{"formula": "Rb2SeCl4I2", "sg": "No. 87", "xc": "MACE-MPA-0 (machine-learned potential)", "elastic constant C44 [GPa]": 2.48, "VRH Poisson's ratio": 0.330}
{"formula": "HfZrRuZn", "sg": "No. 139", "xc": "HISS", "elastic constant C44 [GPa]": 96.39, "VRH Poisson's ratio": 0.254, "longitudinal wave velocity of the polycrystalline aggregate [km/s]": 5.259, "vt (polycrystal) [km/s]": 3.018, "Debye temperature (elastic) [K]": 384.1}
{"formula": "SrAl2Te4", "sg": "No. 97", "xc": "PET-OMAD-S (machine-learned potential)", "elastic constant C44 [GPa]": 20.15, "VRH Poisson's ratio": 0.232, "longitudinal wave velocity of the polycrystalline aggregate [km/s]": 3.183, "vt (polycrystal) [km/s]": 1.880, "Debye temperature (elastic) [K]": 195.5}
{"formula": "Cu2TlAlTe4", "sg": "No. 121", "xc": "PBEsol", "elastic constant C44 [GPa]": 27.97, "VRH Poisson's ratio": 0.324, "longitudinal wave velocity of the polycrystalline aggregate [km/s]": 3.527, "vt (polycrystal) [km/s]": 1.799, "Debye temperature (elastic) [K]": 196.1}
{"formula": "MgAgCu2", "sg": "No. 119", "xc": "PET-OMAD-S (machine-learned potential)", "elastic constant C44 [GPa]": 58.37, "VRH Poisson's ratio": 0.384}
{"formula": "Hf3Ta2NbC6", "sg": "P-3m1", "xc": "PET-OMAD-S (machine-learned potential)", "elastic constant C44 [GPa]": 204.8, "VRH Poisson's ratio": 0.238, "longitudinal wave velocity of the polycrystalline aggregate [km/s]": 6.168, "vt (polycrystal) [km/s]": 3.615, "Debye temperature (elastic) [K]": 528.3}
{"formula": "AgIn2SbS2", "sg": "No. 119", "xc": "PET-MAD-S 1.6 (machine-learned potential)", "elastic constant C44 [GPa]": 13.59, "VRH Poisson's ratio": 0.375, "longitudinal wave velocity of the polycrystalline aggregate [km/s]": 3.561, "vt (polycrystal) [km/s]": 1.593, "Debye temperature (elastic) [K]": 176.6}
{"formula": "Cs5CuSb2", "sg": "No. 166", "xc": "PET-OMat-S+D3(BJ) (machine-learned potential)", "elastic constant C44 [GPa]": 2.62, "VRH Poisson's ratio": 0.343, "longitudinal wave velocity of the polycrystalline aggregate [km/s]": 2.128, "vt (polycrystal) [km/s]": 1.040, "Debye temperature (elastic) [K]": 99.09}
{"formula": "V2AlC", "sg": "R3m", "xc": "PET-OMat-S (machine-learned potential)", "elastic constant C44 [GPa]": 129.9, "VRH Poisson's ratio": 0.204, "longitudinal wave velocity of the polycrystalline aggregate [km/s]": 8.286, "vt (polycrystal) [km/s]": 5.053, "Debye temperature (elastic) [K]": 725.1, "experimental value": "V2AlC (211 MAX phase, P63/mmc): Poisson's ratio = 0.2, Debye temperature = 681 K (calorimetric); V2AlC (P63/mmc): longitudinal speed of sound = 7.989 km/s (polycrystal, ultrasonic speeds of sound), transverse speed of sound = 4.91 km/s (by ultrasonic pulse echo, on a polycrystal)"}
{"formula": "Cd5S2SeTe2", "sg": "No. 160", "xc": "PET-OMat-S (machine-learned potential)", "elastic constant C44 [GPa]": 13.28, "VRH Poisson's ratio": 0.341, "longitudinal wave velocity of the polycrystalline aggregate [km/s]": 3.458, "vt (polycrystal) [km/s]": 1.699, "Debye temperature (elastic) [K]": 181.3}
{"formula": "Na3Ag3Sb2", "sg": "R-3m", "xc": "PET-OMat-S+D3(BJ) (machine-learned potential)", "elastic constant C44 [GPa]": 9.60, "VRH Poisson's ratio": 0.332, "longitudinal wave velocity of the polycrystalline aggregate [km/s]": 3.001, "vt (polycrystal) [km/s]": 1.504, "Debye temperature (elastic) [K]": 173.2}
{"formula": "YAsO3", "sg": "No. 160", "xc": "PET-MAD-S 1.6 (machine-learned potential)", "elastic constant C44 [GPa]": 19.65, "VRH Poisson's ratio": 0.366, "longitudinal wave velocity of the polycrystalline aggregate [km/s]": 5.085, "vt (polycrystal) [km/s]": 2.337, "Debye temperature (elastic) [K]": 302.4}
{"formula": "Cs2MoOF5", "sg": "No. 107", "xc": "PBEsol", "elastic constant C44 [GPa]": 5.26, "maximum site-projected spin moment [μ_B]": 0.505, "VRH Poisson's ratio": 0.333, "longitudinal wave velocity of the polycrystalline aggregate [km/s]": 2.292, "vt (polycrystal) [km/s]": 1.148, "Debye temperature (elastic) [K]": 139.3}
{"formula": "CoPd2In2", "sg": "No. 156", "xc": "r2SCAN", "remark": "doubtful", "elastic constant C44 [GPa]": 31.60, "VRH Poisson's ratio": 0.427, "longitudinal wave velocity of the polycrystalline aggregate [km/s]": 3.761, "vt (polycrystal) [km/s]": 1.345, "Debye temperature (elastic) [K]": 173.0}
{"formula": "TlPbGaCl6", "sg": "No. 143", "xc": "PET-MAD-S 1.6 (machine-learned potential)", "elastic constant C44 [GPa]": 1.58, "VRH Poisson's ratio": 0.343}
{"formula": "CuNiIn3", "sg": "No. 156", "xc": "PET-OMat-S (machine-learned potential)", "elastic constant C44 [GPa]": 34.27, "VRH Poisson's ratio": 0.316, "longitudinal wave velocity of the polycrystalline aggregate [km/s]": 3.787, "vt (polycrystal) [km/s]": 1.965, "Debye temperature (elastic) [K]": 245.7}
{"formula": "BaMgCuAs2", "sg": "No. 119", "xc": "PET-OMAD-S (machine-learned potential)", "elastic constant C44 [GPa]": 30.92, "VRH Poisson's ratio": 0.265, "longitudinal wave velocity of the polycrystalline aggregate [km/s]": 4.043, "vt (polycrystal) [km/s]": 2.286, "Debye temperature (elastic) [K]": 269.5}
{"formula": "Cd2GeTe4", "sg": "No. 82", "xc": "SevenNet-l3i5 (machine-learned potential)", "elastic constant C44 [GPa]": 15.29, "VRH Poisson's ratio": 0.280, "longitudinal wave velocity of the polycrystalline aggregate [km/s]": 2.650, "vt (polycrystal) [km/s]": 1.465, "Debye temperature (elastic) [K]": 148.9}
{"formula": "MgRh5", "sg": "No. 189", "xc": "SevenNet-l3i5 (machine-learned potential)", "elastic constant C44 [GPa]": 40.14, "VRH Poisson's ratio": 0.364, "longitudinal wave velocity of the polycrystalline aggregate [km/s]": 5.149, "vt (polycrystal) [km/s]": 2.383, "Debye temperature (elastic) [K]": 328.0}
{"formula": "LaNiBi", "sg": "No. 216", "xc": "PBEsol", "elastic constant C44 [GPa]": 28.40, "VRH Poisson's ratio": 0.277, "longitudinal wave velocity of the polycrystalline aggregate [km/s]": 3.852, "vt (polycrystal) [km/s]": 2.138, "Debye temperature (elastic) [K]": 244.9}
{"formula": "In4B2As3Sb3", "sg": "No. 156", "xc": "PET-MAD-S 1.6 (machine-learned potential)", "elastic constant C44 [GPa]": 22.51, "VRH Poisson's ratio": 0.344, "theoretical Vickers hardness (Hv, empirical model) [GPa]": 2.790, "longitudinal wave velocity of the polycrystalline aggregate [km/s]": 3.711, "vt (polycrystal) [km/s]": 1.809, "Debye temperature (elastic) [K]": 203.6}
{"formula": "HfZrCSe", "sg": "No. 187", "xc": "PET-OMAD-S (machine-learned potential)", "elastic constant C44 [GPa]": 131.4, "VRH Poisson's ratio": 0.222, "longitudinal wave velocity of the polycrystalline aggregate [km/s]": 5.584, "vt (polycrystal) [km/s]": 3.337, "Debye temperature (elastic) [K]": 439.0}
{"formula": "Ca2LaTaO6", "sg": "R-3", "xc": "MACE-MPA-0 (machine-learned potential)", "elastic constant C44 [GPa]": 55.56, "VRH Poisson's ratio": 0.290, "longitudinal wave velocity of the polycrystalline aggregate [km/s]": 6.059, "vt (polycrystal) [km/s]": 3.295, "Debye temperature (elastic) [K]": 445.6}
{"formula": "Y3NiAl5", "sg": "No. 189", "xc": "SevenNet-0 (machine-learned potential)", "elastic constant C44 [GPa]": 39.73, "VRH Poisson's ratio": 0.320, "longitudinal wave velocity of the polycrystalline aggregate [km/s]": 5.299, "vt (polycrystal) [km/s]": 2.726, "Debye temperature (elastic) [K]": 334.2}